Calculated properties

| Compound | Space group | Case | Method | Remark | Result | lab value |
|---|---|---|---|---|---|---|
| molybdenum cobalt nickel silicide (MoCoNiSi6) | #107 | - | PET-OMAD-S (machine-learned potential) | - | volume 14 Å³ per atom | - |
| Mg3SSeTe | P3m1 | - | DFT (PBEsol) | - | elastic tensor component C13 30.71 GPa; elastic tensor component C33 76.37 GPa; elastic tensor component C44 11.60 GPa; ν (Hill average) 0.356; vL (polycrystal) 4.498 km s⁻¹; vt (polycrystal) 2.127 km s⁻¹ | - |
| silver copper chloride (AgCuCl2) | #156 | -1.2% equibiaxial strain in (0001) | r2SCAN meta-GGA | - | calculated bandgap 0.6 eV | - |
| TiGe2O6 | #5 | +2.25% equibiaxial strain in (001) | WC | - | volume 15 Å³ per atom | - |
| vanadium(IV) sulfide | - | nanosheet, biaxial in-plane strain ε = +3% | PBEsol+U | without LO-TO splitting | highest-frequency Γ mode without LO–TO splitting 437 1/cm | - |
| lead hafnium tin oxide (Pb2HfSnO6) | #123 | - | DFT (PBEsol) | - | elastic tensor component C33 329.2 GPa; elastic tensor component C44 75.81 GPa | - |
| magnesium germanium nitride | #156 | - | PBE+D3(BJ) | doubtful | elastic tensor component C44 50.48 GPa; ν (Hill average) 0.276; vL (polycrystal) 7.032 km s⁻¹; vt (polycrystal) 3.910 km s⁻¹; θD from elastic constants 562.1 K | - |
| CdZnTe2 | P3m1 | +1.6% biaxial strain in the (0001) plane, other dimensions held | DFT (PBEsol) | - | reciprocal of the direction-averaged inverse hole effective mass 0.184 m0; energy relative to the unstrained structure 4.471 meV/atom; mean in-plane stress σ∥ (positive = tensile) 1.521 GPa | - |
| Mg-Al compound Mg3Al4 | #12 | - | EAM (force field) | doubtful: it relaxed to a cell whose proportions differ from the given one's by over 8% | bulk modulus K 52 GPa | - |
| indium aluminum selenide (InAlSe3) | #155 | - | MACE-MPA-0+D3(BJ) (machine-learned potential) | - | bulk modulus K 70 GPa | - |
| Mn2SeTe | #10 | under uniaxial strain of -3% in the [001] direction | PET-OMat-S (machine-learned potential) | - | energy relative to the unstrained structure 5.447 meV/atom; tension-positive uniaxial stress -2.794 GPa | - |
| SnSi7C8 | #6 | - | GFN1-xTB (tight binding) | - | reciprocal of the direction-averaged inverse hole effective mass 1.123 m0 | - |
| AlSb | F-43m | +3% biaxial strain in the (110) plane | DFT (PBE) | - | volume 31 Å³ per atom | unstrained AlSb (F-43m): volume 28.86 Å³/atom (diffraction) |
| tin(II) selenide | - | nanosheet | HSE03 | doubtful: the k-points may have missed a band edge, or a crossing of bands | electron affinity 3.2 eV | - |
| B2 MgLa | Pm-3m | - | WC | - | volume 30 Å³ per atom | volume 31.17 Å³/atom (diffraction) |
| B2NP | #160 | - | MS2 | doubtful: it includes the strain energy of another functional's geometry | formation enthalpy -0.3 eV per atom | - |